Simulation summary

* tetragonal Fe2 Lu1 Si2 in I4/mmm, no. 139, (100) slab, t_film = 5.8 Å: DFT (r2SCAN) net magnetic moment 0.86 μB per atom
* double perovskite La2ZnIrO6, (010) slab, t_film = 5.7 Å: vdW-DF-C09 net magnetic moment 0.10 μB per atom
* Pt2CoNi4Al7 in Pm: DFT (r2SCAN) net magnetic moment 0.08 μB per atom
* orthorhombic Mg5 Mn1 Pt6 in Immm, no. 71, (001) slab, t_film = 6.2 Å: DFT (r2SCAN) net magnetic moment 0.40 μB per atom
* tetragonal Al1 Co8 Ni6 Ru1 in I4/mmm, no. 139: SOGGA net magnetic moment 0.93 μB per atom
* tetragonal Hf3 Mn2 Pd1 in P4/mmm, no. 123, (110) slab, t_film = 6.7 Å: hybrid DFT (HSE06) net magnetic moment 0.75 μB per atom
* NiGaF6 in R-3, (10-10) surface, 4.2 Å film: DFT-PBEsol net magnetic moment 0.29 μB per atom
* LaNi9In2 in P4/mbm, (100) surface, 12.3 Å film: hybrid DFT (HSE06) net magnetic moment 0.54 μB per atom
* cubic Fe3 Sn1 in Pm-3m, no. 221, (111) slab, t_film = 8.6 Å: TM net magnetic moment 1.76 μB per atom
* monoclinic Fe5 O8 in C2/m, no. 12: DFT-PBEsol net magnetic moment 1.08 μB per atom
* orthorhombic Fe3 In1 Pt4 in Pmmm, no. 47: DFT (LDA) net magnetic moment 1.21 μB per atom
* monoclinic Fe2 Ni5 Pd2 in C2/m, no. 12: r²SCAN+rVV10 net magnetic moment 1.15 μB per atom
* monoclinic Fe2 Ni5 in C2/m, no. 12: DFT-PBEsol net magnetic moment 1.16 μB per atom
* tetragonal In1 Pd2 Tb2 in P4/mbm, no. 127: hybrid DFT (HSE06) net magnetic moment 2.49 μB per atom [experimental value: saturation moment per atom = 3.82 μB (in a saturating field, 2 K, magnetisation up to 14 T along the easy c axis)]
* monoclinic Cu1 Ni3 in C2/m, no. 12: hybrid DFT (HSE06) net magnetic moment 0.53 μB per atom
* FeCo4Ni8 in C2/m, (100) surface, 3.9 Å film: AM05 net magnetic moment 1.23 μB per atom